crystal & symmetry & functional & remark & V/N [Å3/atom] & experiment \\
\hline
A15 trivanadium silicide & Pm$\bar{3}$n, #223 & DFT-LDA & - & 12.3 & volume 13.30 Å³/atom (diffraction) \\
CrWB$_8$ & Pmmm, #47 & DFT (PBEsol) & - & 7.9 & - \\
AuAgPd$_2$In$_2$ & Cm, #8 & DFT (PBEsol) & - & 17.1 & - \\
Hg$_2$Zn$_3$Te$_5$ & R3m, #160 & PET-OMAD-S (machine-learned potential) & - & 30.6 & - \\
Hf3NbAg4Ge8 & I4mm & PET-OMat-S (machine-learned potential) & - & 17.9 & - \\
GaAlPSb & Cm, #8 & hybrid DFT (HSE06) & - & 24.5 & - \\
BaMg$_2$Au & R3m, #160 & DFT (PBEsol) & - & 29.0 & - \\
Mn$_3$Co & P6$_3$/mmc, #194 & MEAM (force field) & - & 11.9 & - \\
BaTb$_2$PdO$_5$ & P4/mbm, #127 & DFT (PBEsol) & - & 13.7 & volume 14.06 Å³/atom (diffraction) \\
CoRh2Se4 & Fd-3m & SevenNet-0 (machine-learned potential) & - & 19.3 & - \\
Ta$_2$TiVFe$_2$ & C2/m, #12 & PET-OMat-S (machine-learned potential) & - & 14.4 & - \\
RbCrCl$_3$ & C2/c, #15 & DFT (PBEsol) & not the ground state & 26.1 & - \\
WPt8 & I4/mmm & EAM (force field) & - & 15.3 & - \\
La2Ru4Al3InB2 & I4mm & DFT (r2SCAN) & - & 17.3 & - \\
In2SbBi & I-42d & DFT (r2SCAN) & - & 36.9 & - \\
Ta$_5$Co & C2/m, #12 & MACE-MPA-0 (machine-learned potential) & - & 16.9 & - \\
Zn$_8$N$_4$H$_3$F & C222, #21 & DFT (PBEsol) & doubtful: it relaxed to a cell whose proportions differ from the given one's by over 8% & 10.3 & - \\
Ac$_2$Cu$_2$O$_2$SeS & Imma, #74 & DFT (r2SCAN) & - & 18.8 & - \\
La4RuCuAu2 & Pmm2 & DFT (r2SCAN) & - & 26.2 & - \\
Rb$_4$Na$_2$BiAs & C2/m, #12 & DFT (r2SCAN) & - & 39.7 & - \\
SnPb & I-4m2 & hybrid DFT (HSE06) & - & 29.6 & - \\
K7NaO4 & Imm2 & optB88-vdW & - & 24.3 & - \\
Pt$_4$Pd$_5$Ge$_4$ & I4/m, #87 & DFT (PBEsol) & - & 14.9 & - \\
PdNi$_2$Sn$_4$ & C2/m, #12 & MACE-MPA-0 (machine-learned potential) & - & 19.3 & - \\
tin(IV) oxide & Pnma, #62 & DFT (r2SCAN) & - & 13.7 & SnO2 (P42/mnm): volume 11.92 Å³/atom (diffraction) \\
Fe2Pd5 & C2/c & PET-OMat-S (machine-learned potential) & - & 14.6 & - \\
TaRhCu$_3$Ni & R3m, #160 & DFT (PBEsol) & - & 12.3 & - \\
Hf$_3$NiGe$_2$ & Pnma, #62 & MACE-MPA-0 (machine-learned potential) & - & 17.7 & - \\
HfTi2Fe3Ir2RhGa3 & Cm & DFT (r2SCAN) & - & 13.6 & - \\
BaPbUCoO6 & F-43m & OFR2 & doubtful & 13.2 & - \\
HgZn$_2$O$_3$ & Fdd2, #43 & PET-OMat-S (machine-learned potential) & - & 14.1 & - \\
FePdNi$_2$B$_2$ & Fmm2, #42 & SevenNet-l3i5 (machine-learned potential) & - & 9.6 & - \\